Computed values

| Crystal | Space group | System | Method | Result | expt. |
|---|---|---|---|---|---|
| cubic Sn4CdS8 | F-43m | - | r²SCAN+U | net moment 0.00 μB/atom | - |
| Sc2Mg3Si3 | P63/mcm | - | r²SCAN | net moment 0.00 μB/atom | - |
| Ta2NbAu2 | I4/mmm | - | r²SCAN | density 16.03 g/cm³; energy above competing phases -1 meV/atom; cohesive energy 6.02 eV/atom; states at Fermi level 0.63 per eV per atom | - |
| monoclinic Al2Ni5O8 | C2/m | - | r²SCAN+U | largest atomic moment 1.73 μB; magnetisation 0.17 T; lead of parallel spins over the best other order -90 meV per magnetic atom | - |
| monoclinic YHF2 | P21/m | - | HSE | calculated least direct gap 5.54 eV; density 4.62 g/cm³ | - |
| orthorhombic Cu3LiI4 | Pnma | H_i | the study of a defect (r²SCAN, against HSE06's band edges) | defect's formation energy in mid-gap, under the growth that favours it 1.19 eV | - |
| tetragonal BeCu2SiTe4 | I-4 | - | r²SCAN | density 5.59 g/cm³; energy above competing phases 8 meV/atom; cohesive energy 3.37 eV/atom | - |
| orthorhombic ZnCaBa | Cmcm | - | r²SCAN | energy of formation -0.15 eV/atom | - |
| triclinic Rh6AlAg24GdF48 | P-1 | - | r²SCANh | volume 13.9 Å³/atom | - |
| tetragonal GaCuBa(110) slab | I41md | - | r²SCAN | work function 2.59 eV | - |
| Sr2NiMoO6 | I4/m | - | r²SCAN+U | energy of formation -2.50 eV/atom | formation enthalpy = -2418 kJ/mol (powder, 298.15 K, drop solution calorimetry) |
| trigonal MoV4TiO9(01-12) slab | P321 | - | r²SCAN | adsorption energy of whole H2 in r2SCAN -0.41 eV | - |
| Nb3MoCrSiB2 | Fmm2 | - | r²SCAN | density 7.63 g/cm³; energy above competing phases 27 meV/atom; cohesive energy 6.30 eV/atom; states at Fermi level 0.40 per eV per atom | - |
| monoclinic Al11Na10KO22 | Cm | - | r²SCAN | density 2.78 g/cm³; energy above competing phases 32 meV/atom; cohesive energy 5.36 eV/atom | - |
| tetragonal PtK3O4 | I4/mmm | - | r²SCAN | net moment 0.00 μB/atom | - |
| tetragonal TaRbTeO6 | P4122 | V_O⁰ | HSE | change of the net moment by a vacancy 0.00 μB | - |